Crystal	Symmetry	Case	Method	Remark	Result	experiment
lead indium niobate (Pb2InNbO6)	Amm2	-	PBEsol	-	harmonic mean of the directional hole effective masses 0.693 m_0	-
HfGeTi2O8	P2	-	PBEsol	-	E_form -2.9 eV per atom	-
Ga4PAs3	Amm2	on the lattice of In4PAs3	B3PW91	doubtful: the run may have ended in a false, metastable or unconverged electronic or spin state	calculated band gap Eg 0.6 eV	Ga4PAs3 (alloy, F-43m): band gap 1.72 eV (film, photoluminescence)
AlGa2InSb4	P1	P1-ordered, unlike-pair fraction 60%	PBE	-	calculated band gap Eg 0.0 eV	-
AlGa3P2Sb2	I212121	-	PET-OMat-S (machine-learned potential)	-	incompressibility 57 GPa	-
defect chalcopyrite cadmium indium telluride	-	+1.6% uniaxial strain parallel to [001]	PBEsol	-	harmonic mean of the directional hole effective masses 0.167 m_0; energy relative to the unstrained structure 0.654 meV/atom; uniaxial stress (tension positive) 0.391 GPa	-
potassium hexachlorotungstate(IV) (K2WCl6)	Fm-3m	(001) biaxial strain, ε = -0.5%	SevenNet-0 (machine-learned potential)	-	volume per atom 28 Å3/atom	-
rock salt silver chloride	Fm-3m	+1.5% uniaxial strain parallel to [110]	PBEsol+D3	doubtful	harmonic mean of the directional hole effective masses 0.606 m_0	-
KSnO3	P4mm	+5.4% shear strain between [100] and [001]	r2SCAN	-	average nearest-neighbour interatomic distance 2.140 Å; d_min(Sn–first shell) 1.944 Å; maximum distance from Sn to its first-shell neighbors 2.030 Å	-
MoWSSe3	Pmn21	(010) biaxial strain, ε = -1%	PBE+D3(BJ)	doubtful	CBM effective mass 0.48 m_0	-
antimony tribromide (SbBr3)	C2/m	-	PBE+D3(BJ)	-	ε(0) 16	SbBr3 (phase not stated): static permittivity 5.05 (293 K, at 375 MHz)
H4InNF4	I4/mcm	lattice fixed to that of H4GaNF4	PBE0	-	calculated band gap Eg 7.0 eV	-
InAgCl2	R-3m	-	PBEsol	-	E_form -0.6 eV per atom	-
Zn3Cs2N2Se	P6/mmm	-	MACE-MPA-0 (machine-learned potential)	-	elastic modulus C11 59.95 GPa; elastic modulus C12 55.40 GPa; elastic modulus C13 1.66 GPa; elastic modulus C33 31.69 GPa; elastic modulus C44 -5.42 GPa	-
BiRuSc2O6	R3	(0001) plane strained biaxially by +1.5%, remaining dimensions unchanged	PBEsol	-	electronic DOS in a window of about ±0.2 eV centered on the Fermi energy 0.505 states/eV per atom; near-EF spin polarization -98.30 %; maximum local spin moment 0.815 μ_B	-
SiWO5	Pm	+1.5% biaxial strain in the (001) plane	PBE	doubtful	CBM effective mass 1.68 m_0	-
Ti2CaBaO6	P4/mmm	(110) biaxial strain, ε = -0.8%	PBE	-	energy relative to the unstrained structure 1.878 meV/atom; mean biaxial stress (tension positive) -2.902 GPa	-
Cd7S3Se2Te2	Imm2	-	PBE+D3(BJ)	-	harmonic mean of the directional hole effective masses 0.180 m_0	-
AlIn5Li6	P3m1	at 2.5 gigapascals	PET-OMAD-S (machine-learned potential)	-	volume per atom 18 Å3/atom	-
MnFeAs	P4/nmm	-	PBEsol	-	electronic DOS in a window of about ±0.4 eV centered on the Fermi energy 0.784 states/eV per atom; maximum local spin moment 3.024 μ_B	ordered moment 3.6 μB (for Mn, neutron diffraction)
HfZrSnS6	P3m1	-	GW (G₀W₀@PBE)	-	calculated Eg^dir 2.431 eV	-
Nb2TaCN2	Imm2	(010) biaxial strain, ε = +2%	PBE	-	cell parameter a 3.192 Å; cell parameter along the b axis 4.368 Å; unit-cell edge length c 9.810 Å; theoretical density 9.878 g/cm³; average nearest-neighbour interatomic distance 2.180 Å; d_min(N–first shell) 2.192 Å	-
ZnPdMg2	P4/mmm	-3% uniaxial strain parallel to [110]	PET-OMat-S (machine-learned potential)	-	lowest ω_opt(Γ) (< 0 if imaginary) 100.5 cm⁻¹	-
AlTaTiC	P-3m1	(0001) biaxial strain, ε = +1.5%	PBEsol	-	electronic DOS in a window of about ±0.2 eV centered on the Fermi energy 0.290 states/eV per atom; energy relative to the unstrained structure 6.685 meV/atom; mean biaxial stress (tension positive) 5.447 GPa	-
rosiaite-type lead metaantimonate	-	at 3 gigapascals	PBE	-	ε(0) 15	-
ordered Cd0.25Zn0.75O	P3m1	-	LDA	doubtful: it includes the strain energy of another functional's geometry	E_form -1.5 eV per atom	-
Pb2ZrTiO6	P4mm	-2.4% biaxial strain in the (001) plane	PBEsol	-	energy relative to the unstrained structure 6.970 meV/atom; mean biaxial stress (tension positive) -3.061 GPa	-
pyrophanite (manganese titanate)	R-3	(0001) biaxial strain, ε = -3%	rigid-ion Morse (force field)	-	volume per atom 11 Å3/atom	unstrained MnTiO3 (R-3): volume 10.89 Å³/atom (diffraction)
TiCs3F7	P4/mbm	-	PBEsol	-	calculated Eg^dir 3.118 eV	-
CuMnP	Pnma	lattice fixed to that of MnNiP	optB86b-vdW	-	net spin moment 0.4 μ_B/atom	-
In2NP	P3m1	-	LDA	-	volume per atom 20 Å3/atom	-
SnTiSi2O8	Imm2	-	rigid-ion Morse (force field)	-	volume per atom 10 Å3/atom	-